{"compound": "Na₂NiCuAs₂", "space_group": "P6̄m2", "method": "r2SCAN+rVV10", "mean atomic volume [Å³/atom]": 19.5}
{"compound": "SrNiCuGe", "space_group": "P6₃mc", "method": "r2SCAN meta-GGA", "mean atomic volume [Å³/atom]": 19.7}
{"compound": "Rb2Pt3S4", "space_group": "Fmmm", "method": "PET-OMat-S (machine-learned potential)", "mean atomic volume [Å³/atom]": 26.6, "experiment": "volume 25.59 Å³/atom (diffraction)"}
{"compound": "VPt", "space_group": "P4/mmm", "method": "DFT (PBEsol)", "mean atomic volume [Å³/atom]": 13.8, "experiment": "volume 14.08 Å³/atom (diffraction)"}
{"compound": "Co₂HfSiGe", "space_group": "P4/mmm", "system": "2/2 SL", "method": "DFT (PBEsol)", "mean atomic volume [Å³/atom]": 13.5}
{"compound": "Zr2Cu2SnSiP2", "space_group": "P-4m2", "method": "HSE06 hybrid DFT", "mean atomic volume [Å³/atom]": 16.3}
{"compound": "Fe₃Pt₄Ni", "space_group": "I4/mmm", "method": "MACE-MPA-0 (machine-learned potential)", "mean atomic volume [Å³/atom]": 14.0}
{"compound": "Ag2Zn2InGa", "space_group": "Pm", "method": "HSEsol", "mean atomic volume [Å³/atom]": 17.4}
{"compound": "ZnHg₂SSe₂", "space_group": "Cmc2₁", "method": "r2SCAN meta-GGA", "mean atomic volume [Å³/atom]": 25.9}
{"compound": "BaSrCa₂Ag₂", "space_group": "C2/m", "system": "2/2 SL", "method": "MACE-MPA-0 (machine-learned potential)", "mean atomic volume [Å³/atom]": 36.4}
{"compound": "V₂SiGeO₄", "space_group": "R3̄m", "system": "1/1 SL", "method": "PET-OMat-S (machine-learned potential)", "remark": "doubtful: it relaxed to a cell whose proportions differ from the given one's by over 8%", "mean atomic volume [Å³/atom]": 12.2}
{"compound": "DyCo2BC", "space_group": "I4mm", "method": "r2SCAN meta-GGA", "mean atomic volume [Å³/atom]": 11.4}
{"compound": "Ca₂SiGeO₆", "space_group": "R3̄m", "system": "2/2 SL", "method": "HSE06 hybrid DFT", "mean atomic volume [Å³/atom]": 9.7}
{"compound": "HfZrNi₂Si₂Ge₂", "space_group": "Pm", "system": "2/2 SL", "method": "DFT (PBEsol)", "mean atomic volume [Å³/atom]": 15.1}
{"compound": "AuNiO₂", "space_group": "R3̄m", "method": "r2SCAN meta-GGA", "mean atomic volume [Å³/atom]": 11.4}
{"compound": "CoNiPdInSb", "space_group": "Pmm2", "system": "1/1 SL", "method": "PET-OMat-S (machine-learned potential)", "mean atomic volume [Å³/atom]": 16.8}
{"compound": "BaCaPt₄Bi₂Sb₂", "space_group": "Pm", "system": "1/1 SL", "method": "PET-MAD-S 1.6 (machine-learned potential)", "mean atomic volume [Å³/atom]": 24.5}
{"compound": "InGaV₂O₈", "space_group": "P2", "system": "1/1 SL", "method": "BEEF-vdW", "mean atomic volume [Å³/atom]": 10.9}
{"compound": "Pd3In", "space_group": "Pm-3m", "method": "r2SCAN meta-GGA", "mean atomic volume [Å³/atom]": 16.0}
{"compound": "Si2SnGe", "space_group": "P-4m2", "system": "1 + 1 superlattice", "method": "r2SCAN meta-GGA", "mean atomic volume [Å³/atom]": 24.2}
{"compound": "Pb₂Mg₂Sn₂Te₃Se₃", "space_group": "Pm", "system": "1/1 SL", "method": "DFT (PBEsol)", "mean atomic volume [Å³/atom]": 28.2}
{"compound": "BaCaCuZn₄Ge₃", "space_group": "Pmm2", "system": "1/1 SL", "method": "HSE06 hybrid DFT", "mean atomic volume [Å³/atom]": 20.2}
{"compound": "La₂NiPtGe₄", "space_group": "C2/m", "system": "2/2 SL", "method": "HSE06 hybrid DFT", "mean atomic volume [Å³/atom]": 20.1}
{"compound": "LaGdTa2O8", "space_group": "P-1", "system": "2 + 2 superlattice", "method": "MACE-MPA-0 (machine-learned potential)", "mean atomic volume [Å³/atom]": 13.6}
{"compound": "Cu₂CdGeSe₂S₂", "space_group": "Fmm2", "system": "1/1 SL", "method": "HSE06 hybrid DFT", "mean atomic volume [Å³/atom]": 21.6}
{"compound": "TaNbWAl", "space_group": "P4/mmm", "system": "2/2 SL", "method": "DFT (PBEsol)", "mean atomic volume [Å³/atom]": 16.6}
{"compound": "ZnSnAsP", "space_group": "P-4", "system": "2 + 2 superlattice", "method": "HSE06 hybrid DFT", "mean atomic volume [Å³/atom]": 24.1}
{"compound": "ZrPdPtGe₂", "space_group": "I4̄m2", "method": "r2SCAN meta-GGA", "mean atomic volume [Å³/atom]": 17.1}
{"compound": "Eu2Zn4Si3Ge", "space_group": "Amm2", "method": "DFT (PBEsol)", "mean atomic volume [Å³/atom]": 17.8}
{"compound": "FeCo₃Al₂", "space_group": "P4/mmm", "method": "DFT (PBEsol)", "mean atomic volume [Å³/atom]": 11.2}
{"compound": "V₂Ru₃Ir₃", "space_group": "R3̄m", "system": "2/2 SL", "method": "MACE-MPA-0 (machine-learned potential)", "mean atomic volume [Å³/atom]": 14.0}
{"compound": "LaYAu₂O₄", "space_group": "P3̄m1", "system": "1/1 SL", "method": "MACE-MPA-0 (machine-learned potential)", "mean atomic volume [Å³/atom]": 18.3}